When unstrained SiC (F-43m) is measured, the volume is 10.35 Å³/atom (diffraction). When 3C-SiC in F-43m (-1% uniaxial strain along [110]) is calculated with DFT-PBEsol, the cell volume per atom is 10.3 Å³/atom.

When rhombohedral ordered Zn0.5Cd0.5CO3 in R-3 is calculated with DFT-PBEsol, the cell volume per atom is 10.4 Å³/atom.

When PtAl2 (Fm-3m) is measured, the volume is 17.20 Å³/atom (diffraction). When CaF2-type PtAl2 is calculated with SevenNet-l3i5 (machine-learned potential), the cell volume per atom is 17.5 Å³/atom.

As measured, AlSb (F-43m) has a volume of 28.86 Å³/atom (diffraction). When AlSb in F-43m is calculated with DFT-PBEsol, the cell volume per atom is 29.3 Å³/atom.

When MgAu (Pm-3m) is measured, the volume is 17.31 Å³/atom (diffraction). When B2 MgAu in Pm-3m is calculated with PET-OMAD-S (machine-learned potential), the cell volume per atom is 17.2 Å³/atom.

When trigonal BAl2P2As in P3m1 is calculated with PET-MAD-S 1.6 (machine-learned potential), the cell volume per atom is 18.3 Å³/atom.

When RhY (Pm-3m) is measured, the volume is 19.77 Å³/atom (diffraction). We ran PET-OMAD-S (machine-learned potential) on B2 RhY and found that its cell volume per atom is 19.3 Å³/atom.

We ran DFT-PBEsol on rhombohedral ordered AlP0.25Sb0.75 in R3m and found that its cell volume per atom is 27.0 Å³/atom.

We ran PET-OMat-S (machine-learned potential) on Al2AsSb in P-4m2 (at 2 GPa) and found that its cell volume per atom is 25.9 Å³/atom.

Experiment gives unstrained CaF2 (Fm-3m) a volume of 13.59 Å³/atom (298 K, diffraction). We ran PBE+D3(BJ) on cubic calcium fluoride (CaF2) in Fm-3m (-2% biaxial strain in the (001) plane) and found that its cell volume per atom is 13.3 Å³/atom.

When trigonal titanium tantalum nitride (TiTaN) in P3m1 is calculated with DFT-r2SCAN, the cell volume per atom is 12.8 Å³/atom.

When tetragonal yttrium palladium silicide (YPd2Si2) in I4/mmm is calculated with DFT-r2SCAN, the cell volume per atom is 17.0 Å³/atom.

We ran DFT-r2SCAN on zinc-blende AlP and found that its cell volume per atom is 20.6 Å³/atom.

Measurements on unstrained Nb3Sb (Pm-3n) find a volume of 18.24 Å³/atom (diffraction). When A15 Nb3Sb (-1.2% uniaxial strain along [001]) is calculated with PET-MAD-S 1.6 (machine-learned potential), the cell volume per atom is 18.4 Å³/atom.

Experimentally, unstrained H2CdO2 (Cm) has a volume of 9.85 Å³/atom (diffraction). We ran PBEsol+D3 on trigonal H2CdO2 in P-3m1 (+2% biaxial strain in the (0001) plane) and found that its cell volume per atom is 9.4 Å³/atom.

We ran optB88-vdW on tetragonal intermetallic CuTaW2 in P4mm and found that its cell volume per atom is 15.6 Å³/atom.

We ran DFT-PBEsol on YScN2 in P4/mmm and found that its cell volume per atom is 12.8 Å³/atom.

In the lab, LaP (Fm-3m) shows a volume of 27.34 Å³/atom (diffraction). We ran DFT (LDA) on rock-salt LaP in Fm-3m and found that its cell volume per atom is 26.2 Å³/atom.

When PdPt3 in Pm-3m is calculated with DFT-r2SCAN, the cell volume per atom is 15.2 Å³/atom.

When L12 PtCu3 is calculated with DFT-PBE, the cell volume per atom is 13.0 Å³/atom.

We ran rev-vdW-DF2 on LiCd2P2 in I4/mmm and found that its cell volume per atom is 21.0 Å³/atom.

We ran DFT-PBEsol on defect chalcopyrite CdIn2Se4 and found that its cell volume per atom is 28.2 Å³/atom.

In experiments on TiO (Fm-3m), the volume is 9.89 Å³/atom (diffraction). We ran DFT-r2SCAN on TiO in P-6m2 and found that its cell volume per atom is 9.6 Å³/atom.

Experimentally, unstrained ZrAg (P4/nmm) has a volume of 19.85 Å³/atom (diffraction). When γ-CuTi-type ZrAg (+2.4% uniaxial strain along [110]) is calculated with MEAM (force field), the cell volume per atom is 20.2 Å³/atom.

Experimentally, unstrained Mo (Im-3m) has a volume of 15.58 Å³/atom (diffraction). We ran PET-MAD-S 1.6 (machine-learned potential) on Mo (+2% uniaxial strain along [111]) and found that its cell volume per atom is 16.0 Å³/atom.

When monoclinic intermetallic TaWMo2 in P2/m is calculated with MACE-MPA-0 (machine-learned potential), the cell volume per atom is 16.4 Å³/atom.

Measurements on unstrained NaSbF6 (Fm-3m) find a volume of 17.13 Å³/atom (diffraction). We ran DFT-PBEsol on cubic NaSbF6 in Fm-3m (+3% uniaxial strain along [111]) and found that its cell volume per atom is 18.4 Å³/atom.

When rock-salt SrTe is calculated with DFT-PBEsol, the cell volume per atom is 36.2 Å³/atom.

When CuScO2 (P63/mmc) is measured, the volume is 12.79 Å³/atom (300 K, diffraction). We ran DFT-PBEsol on rhombohedral copper scandium oxide (CuScO2) in R-3m and found that its cell volume per atom is 10.5 Å³/atom.

In the lab, LiZnN (F-43m) shows a volume of 9.67 Å³/atom (diffraction). When Nowotny–Juza LiZnN is calculated with r2SCAN+rVV10, the cell volume per atom is 9.6 Å³/atom.

As measured, ZrMo2 (Fd-3m) has a volume of 18.36 Å³/atom (diffraction). We ran PET-OMAD-S (machine-learned potential) on cubic Laves phase ZrMo2 and found that its cell volume per atom is 17.8 Å³/atom.

When unstrained Rb2Se (Fm-3m) is measured, the volume is 42.97 Å³/atom (diffraction). We ran DFT-PBEsol on antifluorite Rb2Se in Fm-3m (-1.5% biaxial strain in the (001) plane) and found that its cell volume per atom is 40.9 Å³/atom.